Calculated properties

Q: What does PBEsol give for half-Heusler lithium zinc phosphide (-0.5% uniaxial strain along [001])?
A: The lowest optical-branch frequency at the BZ center (negative for an imaginary mode) is 239.4 cm-1, the average high-frequency dielectric constant is 9.982 and the long-wavelength refractive index n_∞ averaged over polarisation directions is 3.159.

Q: What does PBEsol give for B2 RuTi (space group Pm-3m, #221) (+2% uniaxial strain along [001])?
A: The near-Fermi-level density of states (DOS, window half-width ≈ 0.2 eV) is 0.269 states/eV per atom, the average Fermi velocity is 6.522 10⁵ m/s, the strain energy per atom is 6.003 meV atom⁻¹ and the σ (uniaxial, tension positive) is 6.813 GPa.

As measured, Ba0.5Sr0.5TiO3 (alloy, Pm-3m) has an optical gap of 3.2 eV (film, spin-coated at 8000 rpm on Si, annealed at 850 C, Tauc plot from reflectance).
Q: What does HSE06 give for tetragonal BaSrTi2O6 (BST50) (space group P4/mmm, #123) (-2.4% uniaxial strain along [100])?
A: The computed bandgap is 3.17 eV.

Task: estimate the WC result for trigonal Ga6SbAs5 (space group P3m1, #156) (+4.5% biaxial strain in the (11-20) plane).
Answer: computed bandgap 0.00 eV

Q: What does WC give for orthorhombic ordered Ti0.5Hf0.5O2 (space group Cmmm, #65) (on the lattice of SnHfO4)?
A: The computed E_g (direct) is 2.015 eV.

Task: estimate the LDA result for Zr6TiTe2 (space group P-62m).
Answer: near-Fermi-level density of states (DOS, window half-width ≈ 0.2 eV) 0.779 states/eV per atom

Task: estimate the AM05 result for rhombohedral GaAl2InS6 (space group R3, #146) (+3.6% biaxial strain in the (11-20) plane).
Answer: computed bandgap 1.38 eV

Q: What does r2SCAN give for hexagonal GaInY2S6 (space group P-6m2, #187) (at 6 GPa)?
A: The relative volume change is -6.462 %.

Q: What does r2SCAN+rVV10 give for monoclinic TiSeTe (space group Pm, #6) (remark: doubtful: it includes the strain energy of another functional's geometry)?
A: The heat of formation is -1.04 eV/atom.

Task: estimate the PBE result for an ultrathin sheet of ordered W0.5Mo0.5O3 (-2% uniaxial strain in its plane, at right angles to a shortest lattice vector).
Answer: conduction-band effective mass 0.38 m_0

Q: What does PBE give for cubic Zr2SrBaO6 (space group Fm-3m, #225)?
A: The heat of formation is -3.29 eV/atom.

Q: What does GFN1-xTB (tight binding) give for monoclinic Ga3PAs2 (space group Cc, #9) (+0.75% biaxial strain in the (010) plane)?
A: The strain energy per atom is 0.942 meV atom⁻¹ and the ⟨σ_∥⟩ (tension positive) is 0.870 GPa.

Task: estimate the r2SCAN result for trigonal Ga2InScS6 (space group P-3m1, #164).
Answer: D_calc 3.902 g/cm^3, mean NN distance 2.453 Å, lattice parameter along the a axis 3.954 Å, lattice constant c 15.45 Å and first-shell ⟨d⟩ at the S site 2.525 Å

Task: estimate the PBEsol result for monoclinic Co2Fe (space group C2/m, #12).
Answer: lattice parameter along the a axis 8.152 Å, b 2.464 Å, lattice constant c 7.082 Å, D_calc 8.994 g/cm^3, mean NN distance 2.424 Å and lattice angle β of the conventional cell 115.6 deg

Q: What does PBEsol give for Ag2CuSn (space group P-6m2) (at 4 GPa)?
A: The volume per atom is 16.8 Å³ per atom.

In the lab, GaN (F-43m) shows a band gap of 3.23 eV (cubic, 300 K).
Q: What does HSE06 give for zinc-blende gallium(III) nitride?
A: The computed E_g (direct) is 2.786 eV.

Q: What does r2SCAN give for orthorhombic CoSc2Ba2O6 (space group Fmmm, #69)?
A: The max. atomic spin moment m_s is 2.330 Bohr magnetons.

Q: What does PBE+D3(BJ) give for monoclinic PtZrS4 (space group C2/m, #12)?
A: The volume per atom is 20.1 Å³ per atom.

Task: estimate the PBEsol result for tetragonal Cu2PF (space group P-4m2, #115).
Answer: near-Fermi-level density of states (DOS, window half-width ≈ 0.2 eV) 0.251 states/eV per atom and average Fermi velocity 6.654 10⁵ m/s

Task: estimate the PBEsol result for monoclinic GaAlSc3N5 (space group Cm, #8).
Answer: volume per atom 10.3 Å³ per atom

Q: What does PBE give for hexagonal ordered NiS0.5Se0.5 (space group P-6m2, #187) (at 3 GPa)?
A: The near-Fermi-level density of states (DOS, window half-width ≈ 0.2 eV) is 0.609 states/eV per atom and the average Fermi velocity is 3.836 10⁵ m/s.

Task: estimate the GW (G0W0@PBE) result for trigonal Al2InScN4 (space group P3m1, #156) (-1.5% biaxial strain in the (11-20) plane).
Answer: computed E_g (direct) 2.682 eV

Q: What does LDA give for monoclinic PtMn3Te4 (space group C2/m, #12) (spins ferromagnetic)?
A: The total magnetic moment per atom is 1.24 μB/atom.

In experiments on RbCl (Fm-3m) at ambient pressure, the volume is 35.63 Å³/atom (diffraction).
Task: estimate the PBE result for rock-salt RbCl (space group Fm-3m) (at 1 GPa).
Answer: volume per atom 35.3 Å³ per atom

Q: What does PET-OMat-S (machine-learned potential) give for trigonal Zn2Cd2S3Se (space group P3m1, #156)?
A: The bulk modulus B is 56 GPa.

Q: What does PBEsol give for rhombohedral ordered Mg0.5Zn0.5O (space group R3m, #160)?
A: The static dielectric constant κ is 7.7.

Q: What does r2SCAN give for AgCu4 (space group C2/m)?
A: The shortest Ag nearest-neighbour distance is 2.630 Å and the maximum distance from Ag to its first-shell neighbors is 2.682 Å.

Q: What does rev-vdW-DF2 give for monoclinic Hf3GeO8 (space group P2/m, #10) (remark: doubtful: it includes the strain energy of another functional's geometry)?
A: The heat of formation is -3.23 eV/atom.

Q: What does PBE+D3(BJ) give for high quartz (silicon dioxide) (at 4 GPa)?
A: The H − H(P63/mmc) is -113.7 meV atom⁻¹.

Q: What does PBEsol give for AlTi4N3 MAX phase?
A: The heat of formation is -1.66 eV/atom.

Task: estimate the rev-vdW-DF2 result for BiGe2SbTe5 (space group P3m1).
Answer: heat of formation -0.14 eV/atom

In experiments on unstrained BaTiO3 (tetragonal, P4mm), the smallest direct gap is 3.13 eV (single crystal, 298 K, from k^2 extrapolation, optical absorption edge).
Q: What does GW (G0W0@PBE) give for rhombohedral BTO (space group R3m, #160) (-1.5% uniaxial strain along [0001])?
A: The computed E_g (direct) is 4.551 eV.